Computed values

Sc2Si4O11 (space group P-1, #2), -1.6% uniaxial strain parallel to [100] / r²SCAN+D3(BJ) / calculated energy band gap 4.69 eV
chalcopyrite ZnGeP2 (space group I-42d) / WC (remark: doubtful) / electron effective mass m* 0.35 m_e
TaMoS2Se2, isolated sheet, +2% uniaxial strain along the shortest lattice vector / BEEF-vdW / N(E) within ~0.2 eV of EF 0.536 states/eV per atom / energy relative to the unstrained structure 4.004 meV atom⁻¹ / 2D uniaxial stress σ (positive in tension) 1.928 N/m
Ti6O (space group P-31c, #163) / r²SCAN / V/N 15.3 Å³/atom [measured: volume = 15.49 Å³/atom (diffraction)]
stannite copper cadmium tin sulfide (space group I-42m, #121), +1% [100] uniaxial strain, lateral dimensions fixed / r²SCANh / calculated energy band gap 1.01 eV [measured: unstrained Cu2CdSnS4 (tetragonal, I-42m): band gap = 1.39 eV]
Cu4Zn3 (space group Immm), at 5 GPa / GGA-PBEsol / N(E) within ~0.2 eV of EF 0.262 states/eV per atom
Ti2NbCo8Al (space group Fmmm, #69), (001) plane strained biaxially by +2% / r²SCAN-L / N(E) within ~0.4 eV of EF 1.026 states/eV per atom
Ga4In3N7 (space group R3m, #160) / HSE / volumetric mass density 6.535 g/cm3 / average nearest-neighbor distance 1.990 Å / a-axis lattice constant 3.324 Å / c lattice constant 57.47 Å / average first-shell bond length around the In site 2.096 Å
Rb2PdH6 (space group Fm-3m, #225) / DFT-LDA / V/N 15.7 Å³/atom
SrSb2 (space group P21/m) / RPA@r²SCAN (remark: doubtful: it includes the strain energy of another functional's geometry) / E_f -0.77 eV/atom
HgPbS (space group P3m1, #156) / r²SCAN / median photon energy of the optical transitions 3.039 eV
B7N3As2Sb2 (space group R3m) / GGA-PBEsol / V/N 11.5 Å³/atom
Al3SbO7 (space group R3m, #160) / TASK / electron effective mass m* 0.70 m_e
C8H20AsLiO4 (space group C2/c, #15) / r²SCAN+D3(BJ) / wavenumber of the lowest-lying optical phonon at the Brillouin zone centre (negative if imaginary) 25.16 cm^-1
K3InF6 (space group I4/m, #87) / GGA-PBEsol (remark: doubtful) / harmonic mean of the directional hole effective masses 4.550 m_e
Y4LuSb5 (space group I4/m, #87) / HSE (remark: doubtful: it includes the strain energy of another functional's geometry) / E_f -1.36 eV/atom